DFT results

Ge2Sc2Te5 (Cm)
functional: PBE
D$_{calc}$: 5.461 g/cm3
average nearest-neighbor distance: 2.843 Å
lattice parameter along the a axis: 13.30 Å
lattice parameter b: 5.952 Å
lattice parameter c: 9.418 Å
angle between the a and c axes of the conventional cell: 134.6 °

Y$_{2}$HfSiO$_{7}$ (Cm, no. 8)
functional: r2SCAN
D$_{calc}$: 5.162 g/cm3
average nearest-neighbor distance: 1.850 Å
lattice parameter along the a axis: 6.809 Å
lattice parameter b: 9.235 Å
lattice parameter c: 5.175 Å
angle between the a and c axes of the conventional cell: 101.1 °

WO3 (Pm-3m)
functional: PBE
D$_{calc}$: 6.831 g/cm3
average nearest-neighbor distance: 1.917 Å
lattice parameter along the a axis: 3.834 Å
smallest separation between any tungsten atom and another atom: 1.917 Å
experiment: a = 3.772 Å (powder); WO3 (P21/c): density = 7.16 g/cm³ (crystalline, approximate)

V₂SSeTe₂ (P3m1)
functional: PBE+D3(BJ)
D$_{calc}$: 6.338 g/cm3
average nearest-neighbor distance: 2.541 Å
lattice parameter along the a axis: 3.331 Å
lattice parameter c: 12.76 Å
⟨d⟩ from the V site to its 6 NNs: 2.553 Å

TaSiC2 (P3m1)
functional: PBEsol
D$_{calc}$: 7.966 g/cm3
average nearest-neighbor distance: 1.959 Å
lattice parameter along the a axis: 3.212 Å
lattice parameter c: 10.87 Å
⟨d⟩ from the Ta site to its 4 NNs: 2.060 Å

NiCl$_{2}$ (C2/m, no. 12)
functional: rVV10
remark: not the ground state
D$_{calc}$: 3.571 g/cm3
average nearest-neighbor distance: 2.420 Å
lattice parameter along the a axis: 6.068 Å
lattice parameter b: 3.504 Å
lattice parameter c: 6.017 Å
angle between the a and c axes of the conventional cell: 109.6 °
experiment: NiCl2 (R-3m): density = 3.55 g/cm³

ScHfCo4 (F-43m)
functional: PBEsol
D$_{calc}$: 9.947 g/cm3
average nearest-neighbor distance: 2.519 Å
lattice parameter along the a axis: 6.743 Å
⟨d⟩ from the Hf site to its 16 NNs: 2.827 Å

NbSSe (P-3m1, no. 164)
functional: PBE+D3(BJ)
D$_{calc}$: 5.658 g/cm3
average nearest-neighbor distance: 2.505 Å
lattice parameter along the a axis: 3.367 Å
lattice parameter c: 12.19 Å
⟨d⟩ from the Nb site to its 6 NNs: 2.530 Å

gamma-CuBr (F-43m, no. 216), (001)-plane biaxial strain: +3%
functional: PBEsol
D$_{calc}$: 5.401 g/cm3
average nearest-neighbor distance: 2.432 Å
minimum first-shell coordination distance d$_{min}$ of Br: 2.432 Å
longest Br bond length in the first coordination shell: 2.432 Å
lattice strain perpendicular to the (001) planes: -4.753 %
experiment: unstrained CuBr (γ, F-43m): density = 5.26 g/cm³ (X-ray density)

NbTaSTe$_{3}$ (P3m1, no. 156)
functional: r2SCAN+rVV10
D$_{calc}$: 7.484 g/cm3
average nearest-neighbor distance: 2.693 Å
lattice parameter along the a axis: 3.590 Å
lattice parameter c: 13.69 Å
⟨d⟩ from the Ta site to its 6 NNs: 2.654 Å

Pt3Cd3SnSb (Pmm2)
functional: PBE
D$_{calc}$: 11.07 g/cm3
average nearest-neighbor distance: 2.724 Å
lattice parameter along the a axis: 4.157 Å
lattice parameter b: 7.056 Å

Y2MnFeO6 (P4/mmm)
functional: PBE
D$_{calc}$: 5.854 g/cm3
average nearest-neighbor distance: 2.042 Å
lattice parameter along the a axis: 3.781 Å
lattice parameter c: 7.633 Å
⟨d⟩ from the Y site to its 12 NNs: 2.682 Å

PbSi$_{2}$N$_{4}$ (I-42d, no. 122)
functional: PBE
D$_{calc}$: 6.289 g/cm3
average nearest-neighbor distance: 1.813 Å
lattice parameter along the a axis: 6.915 Å
lattice parameter c: 7.053 Å
⟨d⟩ from the Pb site to its 4 NNs: 2.160 Å

HfTaSnO$_{6}$ (Imm2, no. 44)
functional: r2SCAN
D$_{calc}$: 9.854 g/cm3
average nearest-neighbor distance: 2.147 Å
lattice parameter along the a axis: 3.567 Å
lattice parameter b: 5.089 Å
lattice parameter c: 10.66 Å
⟨d⟩ from the Sn site to its 8 NNs: 2.237 Å

Fe$_{7}$Si$_{4}$ (P-6m2, no. 187)
functional: PBE
D$_{calc}$: 6.394 g/cm3
average nearest-neighbor distance: 2.317 Å
lattice parameter along the a axis: 3.936 Å
lattice parameter c: 9.742 Å
first-shell ⟨d⟩ at the Si site: 2.485 Å

PbSnMgS3 (I4mm)
functional: PBEsol
D$_{calc}$: 5.394 g/cm3
average nearest-neighbor distance: 2.597 Å
lattice parameter along the a axis: 4.023 Å
lattice parameter c: 16.98 Å
⟨d⟩ from the Mg site to its 6 NNs: 2.732 Å